Calculated properties

When CdZn2S2Se (space group C222) (+1.5% biaxial strain in the (001) plane, other dimensions held) is calculated with HSE06 (remark: without LO-TO splitting), the highest phonon wavenumber at q = 0 (without LO–TO splitting) is 306 cm⁻¹.
When L10 FePt (space group P4/mmm) (at 6 GPa) is calculated with r²SCAN (remark: without LO-TO splitting), the highest phonon wavenumber at q = 0 (without LO–TO splitting) is 255 cm⁻¹.
We ran r²SCAN on In2Al2P3Sb (space group Pmm2) (remark: without LO-TO splitting) and found that its highest phonon wavenumber at q = 0 (without LO–TO splitting) is 405 cm⁻¹.
We ran optPBE-vdW on CaSn2 (space group P-3m1) (+3% uniaxial strain along [11-20]) (remark: without LO-TO splitting) and found that its highest phonon wavenumber at q = 0 (without LO–TO splitting) is 151 cm⁻¹.
We ran HSE06 on PbRuTeO6 (space group P312) (remark: without LO-TO splitting) and found that its highest phonon wavenumber at q = 0 (without LO–TO splitting) is 678 cm⁻¹.
We ran LDA on α-N (space group Pa-3) (at 3 GPa) (remark: without LO-TO splitting) and found that its highest phonon wavenumber at q = 0 (without LO–TO splitting) is 2410 cm⁻¹. When N2 (Pa-3) at ambient pressure is measured, the highest zone-centre phonon is 2328 cm⁻¹ (Raman).
When MoS3 (space group P63) is calculated with HSE06 (remark: without LO-TO splitting), the highest phonon wavenumber at q = 0 (without LO–TO splitting) is 510 cm⁻¹.
We ran PBEsol on RbLa2TlSe4 (space group P-6m2) (remark: without LO-TO splitting) and found that its highest phonon wavenumber at q = 0 (without LO–TO splitting) is 186 cm⁻¹.
When Na2ScInI6 (space group R3) is calculated with PET-OMat-S (machine-learned potential) (remark: without LO-TO splitting), the highest phonon wavenumber at q = 0 (without LO–TO splitting) is 187 cm⁻¹.
We ran r2SCAN+D3(BJ) on CaCdAsCl (space group R-3m) (on the lattice of CaZnAsCl) (remark: without LO-TO splitting) and found that its highest phonon wavenumber at q = 0 (without LO–TO splitting) is 283 cm⁻¹.
We ran MACE-MPA-0 (machine-learned potential) on Sr2AgGa (space group Amm2) (remark: doubtful: it relaxed to a cell whose proportions differ from the given one's by over 8%; without LO-TO splitting) and found that its highest phonon wavenumber at q = 0 (without LO–TO splitting) is 134 cm⁻¹.
When CsBeBrCl2 (space group Cc) is calculated with r2SCAN+D3(BJ) (remark: without LO-TO splitting), the highest phonon wavenumber at q = 0 (without LO–TO splitting) is 606 cm⁻¹.
When VSn2S6 (space group R-3) is calculated with r2SCAN+D3(BJ) (remark: without LO-TO splitting), the highest phonon wavenumber at q = 0 (without LO–TO splitting) is 325 cm⁻¹.
When NiRu3Cu8 (space group P-3m1) is calculated with r²SCAN (remark: without LO-TO splitting), the highest phonon wavenumber at q = 0 (without LO–TO splitting) is 261 cm⁻¹.
When Pb3SnSTe3 (space group R3m) is calculated with PET-MAD-S 1.6 (machine-learned potential) (remark: without LO-TO splitting), the highest phonon wavenumber at q = 0 (without LO–TO splitting) is 192 cm⁻¹.
When hexagonal Ga2S3 (-2% biaxial strain in the (0001) plane) is calculated with PBEsol (remark: without LO-TO splitting), the highest phonon wavenumber at q = 0 (without LO–TO splitting) is 398 cm⁻¹. As measured, unstrained Ga2S3 (Cc) has a highest zone-centre phonon of 407 cm⁻¹ (powder, Raman scattering).